DFT-PBEsol predicts that TiIn (Pm-3m) (on the lattice of HfIn) has a computed band gap of 0.00 eV.

MACE-MPA-0 (machine-learned potential) gives Sr₂RuZrO₆ (P4/mmm) a shear modulus (Hill average) of 74.10 GPa, a Young's modulus (Hill average) of 191.9 GPa, an elastic constant C11 of 279.4 GPa, an elastic constant C12 of 92.02 GPa, an elastic constant C13 of 90.89 GPa and an elastic constant C33 of 299.1 GPa.

DFT (r2SCAN) gives Nb₂CN (P3m1) (-3% uniaxial strain along [1-100]) a density of states within about 0.2 eV of the Fermi level of 0.604 states/eV per atom.

rev-vdW-DF2 predicts that WMoSe2Te2 (P3m1) (-1.5% uniaxial strain along [11-20]) has a volume of 22.7 Å³/atom.

revPBE predicts that BaPd₂As₂ (P4/mmm) has a density of states within about 0.2 eV of the Fermi level of 0.386 states/eV per atom.

PET-OMat-S (machine-learned potential) gives Mn3Co3Pt2 (P-4m2) (+0.5% uniaxial strain along [001]) an energy relative to the unstrained cell of 0.175 meV/atom and a uniaxial stress, positive in tension of 0.906 GPa.

hybrid DFT (HSE06) predicts that FeAlO3 (R32) (remark: not the ground state) has a net moment of 1.00 μB/atom. As measured, FeAlO3 (orthorhombic, Pna21) has a saturation moment per atom of 0.08 μB (powder, approximate, spontaneous magnetization per Fe).

MACE-MPA-0 (machine-learned potential) gives NaMgAlS₃ (C2/c) an energy of formation of -1.06 eV/atom.

PET-OMAD-S (machine-learned potential) gives SrAl2ZrO6 (R32) (at 8 GPa) a volume of 9.8 Å³/atom.

DFT-PBE gives ordered Hg₀.₅Zn₀.₅Te (P4̄m2) a density of 6.550 g/cm³, a mean distance to the nearest neighbour of 2.741 Å, a lattice constant a of 4.524 Å, a lattice constant c of 6.456 Å and a mean distance from the Hg site to its 4 nearest neighbours of 2.862 Å.

HSE06@PBE gives body-centered tetragonal ZnO a computed smallest direct gap of 2.562 eV. When ZnO (wurtzite, P63mc) is measured, the band gap is 3.37 eV (bulk).

DFT (r2SCAN) predicts that Sr₄HfCr₃O₁₂ (Cmmm) has a net moment of 0.10 μB/atom.

PBE+D3(BJ) predicts that Bi2SbSe3 (P3m1) (-1% biaxial strain in the (0001) plane) has an energy relative to the unstrained cell of 1.442 meV/atom and a mean in-plane stress, positive in tension of -0.813 GPa.

PET-OMAD-S (machine-learned potential) gives Sc₃YAl₂N₆ (Cm) a bulk modulus of 144 GPa.

r2SCAN+D3(BJ) predicts that NaBCl₄ (Cmcm) (remark: doubtful: it includes the strain energy of another functional's geometry) has an energy of formation of -1.47 eV/atom.

DFT-PBEsol gives Hg2SSe (P3m1) (remark: doubtful: it includes the strain energy of another functional's geometry) an energy of formation of -0.20 eV/atom.

DFT (r2SCAN) gives RhTe (F4̄3m) a volume of 25.2 Å³/atom. In the lab, RhTe (P63/mmc) shows a volume of 19.51 Å³/atom (diffraction).

DFT-PBEsol predicts that TaZr₂NbO₈ (P4̄m2) (at 7.5 GPa) has a change in volume of -3.407 %.

PET-OMat-S (machine-learned potential) gives Ga2BAsSb2 (Imm2) a shear modulus (Hill average) of 34.74 GPa, a Young's modulus (Hill average) of 87.42 GPa, a Poisson's ratio (Hill average) of 0.258, a Vickers hardness (empirical estimate) of 5.245 GPa, a longitudinal speed of sound in a polycrystal of 4.418 km/s and a transverse speed of sound in a polycrystal of 2.522 km/s.

DFT-PBE predicts that Hf₃V₂N₅ (Immm) (on the lattice of Hf3Zr2N5) (remark: doubtful) has a net moment of 0.33 μB/atom.

MACE-MPA-0 (machine-learned potential) predicts that SnSb₇ (R3m) has an energy of formation of 0.01 eV/atom.

SevenNet-0 (machine-learned potential) predicts that B2 MgLi (Pm-3m) has a shear modulus (Hill average) of 10.84 GPa, a Young's modulus (Hill average) of 28.80 GPa, an elastic constant C11 of 33.38 GPa, an elastic constant C12 of 25.12 GPa and an elastic constant C44 of 20.22 GPa.

PET-OMat-S (machine-learned potential) predicts that ordered Ta₀.₅Nb₀.₅N (P6̄m2) has an elastic constant C44 of 194.2 GPa, a Poisson's ratio (Hill average) of 0.231, a longitudinal speed of sound in a polycrystal of 7.399 km/s, a transverse speed of sound in a polycrystal of 4.379 km/s and an elastic Debye temperature of 648.9 K.

MACE-MPA-0 (machine-learned potential) predicts that TiSi3O8 (P-4m2) (Pmm2 order) has a volume of 19.0 Å³/atom.

DFT (LDA) gives α-SnO (started as Cmce (form 2)) a density of states within about 0.4 eV of the Fermi level of 0.055 states/eV per atom.

DFT (LDA) gives Pt₃PdGe₂Si₂ (Pm) (-0.75% biaxial strain in the (010) plane) a density of states within about 0.2 eV of the Fermi level of 0.247 states/eV per atom, an energy relative to the unstrained cell of 1.251 meV/atom and a mean in-plane stress, positive in tension of -1.707 GPa.

LAK gives TaOTe (Cmmm) (remark: doubtful: it includes the strain energy of another functional's geometry) an energy of formation of -1.22 eV/atom.

Stillinger-Weber (force field) predicts that Hg₈S₂Se₃Te₃ (Pm) has a bulk modulus of 50 GPa.

DFT-PBEsol gives TiNbRu₄ (F4̄3m) a density of 10.06 g/cm³, a mean distance to the nearest neighbour of 2.653 Å, a lattice constant a of 7.112 Å and a mean distance from the Ru site to its 6 nearest neighbours of 2.514 Å.

PW91 predicts that otavite (CdCO3) (R-3c) has a hole mass (harmonic mean over directions) of 1.796 m_e.

DFT (r2SCAN) gives Sn2GeC (P-4m2) (-2% biaxial strain in the (001) plane) a volume of 21.4 Å³/atom.

rSCAN predicts that wolframite-type ScNbO4 (P2/c) (+2% biaxial strain in the (001) plane) (remark: doubtful) has a hole mass (harmonic mean over directions) of 2.700 m_e.